According to r2SCANh, Sr5V3O13 (No. 176) has a ΔHf of -3.04 eV per atom.

At the r2SCAN level, KC2PO4N4H6 (No. 43) shows a ΔHf of -0.96 eV per atom.

At the r2SCAN level, K4Mo14N21 (No. 146) shows a ΔHf of -0.48 eV per atom.

According to r2SCAN, Cd4Ta3SbO14 (No. 166) has a ΔHf of -2.27 eV per atom.

At the r2SCAN+rVV10 level, LiTlBr4 (No. 14) shows a ΔHf of -0.94 eV per atom.

According to r2SCANh, RbMoS2 (No. 11) has a ΔHf of -1.04 eV per atom.

According to r2SCAN, Mg12Zn3AlSe16 (No. 160) has a ΔHf of -1.27 eV per atom.

At the r2SCAN+rVV10 level, PdSiB2O6 (No. 122) shows a ΔHf of -2.27 eV per atom.

At the PBEsol level, LaPtGe (No. 109) shows a ΔHf of -1.09 eV per atom.

At the r2SCAN level, Mg3Zn16AlO(OH)20F19 (No. 1) shows a ΔHf of -1.96 eV per atom.

According to r2SCAN, Pb2YSbO6 (No. 5) has a ΔHf of -2.06 eV per atom.

At the r2SCAN level, Ru3Zn (P-3m1) shows a ΔHf of -0.01 eV per atom.

According to r2SCAN, Mg2RuZn3 (No. 166) has a ΔHf of -0.24 eV per atom.

At the r2SCAN level, La6Th2O8Te5 (No. 139) shows a ΔHf of -3.19 eV per atom.

According to rev-vdW-DF2, TlO(NO3) (No. 39) has a ΔHf of -0.46 eV per atom.

According to r2SCAN, NiSi (No. 59) has a ΔHf of -0.41 eV per atom. When NiSi (Pnma) is measured, the formation enthalpy is -86.3 kJ/mol.